Within PET-OMAD-S (machine-learned potential), gamma-CuTi-type AgZr (under biaxial strain of -0.5% in the (100) plane) (remark: without LO-TO splitting) is found to have a highest optical phonon frequency at Γ of 213 cm^-1.
Within WC, cadmium dolomite (CdMgC₂O₆) (remark: doubtful) is found to have a hole eff. mass (directional harmonic avg.) of 2.916 m₀.
Within r2SCAN+rVV10, CoRuSi (Pm) is found to have a calculated band gap of 0.0 eV.
Within GFN1-xTB (tight binding), SnSi₆C₇ (R3m) (under biaxial strain of -1% in the (112̄0) plane) is found to have a hole eff. mass (directional harmonic avg.) of 1.948 m₀.
Within MACE-MPA-0 (machine-learned potential), CuMgO₂ (P3m1) is found to have a minimum optical phonon frequency ω_min at the Γ point (imaginary modes negative) of 33.69 cm^-1.
Within SevenNet-0 (machine-learned potential), WGeSi (Cm) is found to have a volume of 15 A^3/atom.
Within DFT (PBEsol), PbAg₂P₂O₇ (P1̄) is found to have a conduction-band effective mass of 1.39 m₀.
Within DFT-LDA, NbFeSe₄ (P2/m) (P = 3 GPa) is found to have an electronic density of states near the Fermi level (within about 0.2 eV) of 0.584 states/eV per atom, an electron spin polarization in an energy window around EF of -42.55 % and a max. atomic spin moment ms of 0.870 μ_B.
β′-ZnCu was studied in PET-OMat-S (machine-learned potential), where its ΔEf equals -0.1 eV/atom. As measured, it has a formation enthalpy of -23.9 kJ/mol.
Within WC, GaBiN₂ (R3̄m) is found to have a calculated band gap of 0.0 eV.
Within PBEsol+D3(BJ), BiLiRb₂Cl₆ (P4/mmm) (lattice parameters set to Cs₂LiBiCl₆ values) is found to have a hole eff. mass (directional harmonic avg.) of 1.964 m₀.
Within PBE+U, TiZr₂HfO₈ (Pm) (ε_[100] = +2.4%, uniaxial) is found to have a hole eff. mass (directional harmonic avg.) of 2.696 m₀.